{"formula": "MnFe₄PdNi₄", "sg": "P4mm, No. 99", "xc": "SevenNet-0 (machine-learned potential)", "formation energy [eV/atom]": 0.02}
{"formula": "La2MnRh3Sb4", "sg": "C222", "xc": "DFT-PBEsol", "D(E) averaged from about 0.4 eV below to about 0.4 eV above EF [states/eV per atom]": 0.580, "spin polarization around the Fermi energy [%]": -4.21, "max. atomic spin moment ms [μ_B]": 3.421}
{"formula": "Ca₅Zn₄Ge", "sg": "P4/mmm, No. 123", "xc": "BEEF-vdW", "remark": "doubtful: it includes the strain energy of another functional's geometry", "formation energy [eV/atom]": -0.32}
{"formula": "CsCuBr3", "sg": "I4/mmm", "case": "(100) surface, 3.7 Å film", "xc": "DFT-HSE06", "calculated electronic band gap [eV]": 0.71, "observed": "bulk CsCuBr3 (orthorhombic, face-sharing octahedral dimers, C2221): band gap 1.8 eV (powder, 300 K, diffuse reflectance UV-Vis)"}
{"formula": "Heusler TaCo₂Al", "case": "Mn on the Co site, substitution level 1/16", "xc": "PBEsol+DMFT", "highest long-lived on-site d-electron moment in the paramagnetic (PM) phase [μ_B]": 0.743, "maximum equal-time d-shell moment [μ_B]": 1.797}
{"formula": "LiBa₄B₃N₆", "sg": "Im-3m, No. 229", "xc": "AK13", "remark": "doubtful", "CBM effective mass [mₑ]": 1.04}
{"formula": "K₂PbSeTe", "sg": "P2₁/m, No. 11", "case": "neutral Te on the Se site, 40-atom host supercell", "xc": "DFT-PBEsol", "calculated width of the largest electronic gap close to EF [eV]": 1.086, "calculated HOMO-LUMO energy gap ΔEHL [eV]": 1.086}
{"formula": "SrNi₂Si₂N", "sg": "I4/mmm, No. 139", "case": "neutral vacancy on the Ni sublattice, 30-atom host supercell", "xc": "DFT-PBEsol", "D(E) averaged from about 0.4 eV below to about 0.4 eV above EF [states/eV per atom]": 0.331}
{"formula": "Ca₆SnO₈", "sg": "Fm-3m, No. 225", "case": "S on the O site (6-fold site), substitution level 1/16", "xc": "r2SCAN+D3(BJ)", "remark": "doubtful: it includes the strain energy of another functional's geometry", "substitution energy E_sub [eV]": 3.65}
{"formula": "LiCaSi₂", "sg": "Pnma, No. 62", "case": "Mg on the Li site, 12.5% Mg substitution", "xc": "DFT-PBEsol", "D(E) averaged from about 0.4 eV below to about 0.4 eV above EF [states/eV per atom]": 0.273}
{"formula": "Hf3P", "sg": "Cmcm", "xc": "DFT-PBEsol", "K0 [GPa]": 143}
{"formula": "Sc3ZnN", "sg": "R-3c", "xc": "DFT-PBEsol", "remark": "without LO-TO splitting", "highest optical phonon frequency at Γ [cm-1]": 487}